First-principles data

compound, symmetry, case, lab value, theory, result
N, P63/mmc, +4.5% uniaxial strain along [11-20], -, r²SCAN+rVV10, volume 19.4 Å³/atom
Ir2NiPt2, R-3m, -, -, optPBE-vdW, magnetic moment per atom 0.11 Bohr magnetons per atom
InB3AsPSb2, P1, -, -, r²SCAN+rVV10, volume 18.3 Å³/atom
SrThBr6, R-3, "+2% biaxial strain in the (0001) plane, other dimensions held", -, DFT-HSE06, calculated energy gap 5.50 eV
MgSc2HfO6, R-3, -, -, DFT-PBEsol, volume 12.0 Å³/atom
Sr2AuAs, Fm-3m, -, -, DFT-HSE06, calculated energy gap 0.80 eV
AlIn3S2Se4, Cm, keeping the AlGa3S2Se4 lattice, -, DD-r²SCANH+SOC, calculated smallest valence-to-conduction band gap at the same k-point 2.793 eV
Ta2CrFe, Fm-3m, -, -, PBEsol+DMFT, calculated energy gap 0.00 eV
RbK2LaI6, R3, -, -, DFT-HSE06, calculated energy gap 4.76 eV
Mg2Rh3In, Cmmm, -2.25% axial strain in the [100] direction, -, HSE12s, calculated energy gap 0.00 eV
CaPtSiGe2, I4mm, -1.2% equibiaxial strain in (110), -, DFT-r2SCAN, lattice parameter along the a axis 4.385 angstrom; lattice constant c 9.794 angstrom; density 7.208 g/cm³; mean distance to the closest neighbouring atom 2.571 angstrom; minimum first-shell distance around Pt 2.318 angstrom; first-shell Pt bond distance (max.) 2.499 angstrom
Mg3InGe8, R-3m, -, -, DFT-r2SCAN, electronic density of states near the Fermi level (within about 0.4 eV) 0.225 states/eV per atom
Sr3AsBr3, Pm-3m, -, -, r²SCAN+D3(BJ), volume 34.3 Å³/atom
Pt5AlGe, P4/mmm, -, -, DFT-PBEsol, bulk modulus K 227 GPa
C15 TaV2, Fd-3m, -, volume 15.29 Å³/atom (diffraction), PET-OMAD-S (machine-learned potential), volume 14.6 Å³/atom
Pd4InGaAl4, C2/m, -3% uniaxial strain along [001], -, SOGGA, electronic density of states near the Fermi level (within about 0.2 eV) 0.250 states/eV per atom; strain-induced change in total energy 7.624 meV atom⁻¹; uniaxial stress σ (positive in tension) -5.011 GPa